DFT-PBEsol predicts that Pb3ZnSTe3 (Amm2) has an elastic Debye temperature of 160.8 K.

DFT (LDA) predicts that orthorhombic AuMg$_{3}$Zn$_{2}$ (Amm2, orthorhombic) has an elastic Debye temperature of 341.4 K.

MACE-MPA-0 (machine-learned potential) predicts that monoclinic InO$_{4}$Os (P2$_{1}$/c, monoclinic) has an elastic Debye temperature of 407.6 K.

DFT-PBEsol predicts that rhombohedral Se$_{5}$Te$_{2}$Zn$_{7}$ (R3m, rhombohedral) has an elastic Debye temperature of 256.4 K.

DFT-PBEsol gives tetragonal PbSr$_{4}$Te$_{5}$ (I4/m, tetragonal) an elastic Debye temperature of 197.2 K.

DFT-HSE06 gives orthorhombic ClH$_{4}$K$_{5}$ (Immm, orthorhombic) an elastic Debye temperature of 290.6 K.

PET-OMAD-S+D3(BJ) (machine-learned potential) gives BeZnCd2Se4 (P-42m) an elastic Debye temperature of 238.9 K.

MACE-MPA-0 (machine-learned potential) predicts that monoclinic BiO$_{6}$Sr$_{2}$Ta (C2/m, monoclinic) has an elastic Debye temperature of 341.8 K.

DFT-PBEsol predicts that monoclinic BaMoO$_{4}$ (P2$_{1}$/m, monoclinic) has an elastic Debye temperature of 229.8 K. In experiments on BaMoO4 (I41/a), the Debye temperature is 295 K (calorimetric, relaxation calorimetry at very low temperatures).

DFT-PBEsol predicts that ScInN2 (P4/nmm) has an elastic Debye temperature of 624.2 K.

DFT-PBEsol predicts that LaLuH4 (P4/nmm) (2 + 2 superlattice) has an elastic Debye temperature of 359.6 K.

N12 predicts that tetragonal Mg$_{2}$SeTe (P4/mmm, tetragonal) has an elastic Debye temperature of 329.6 K.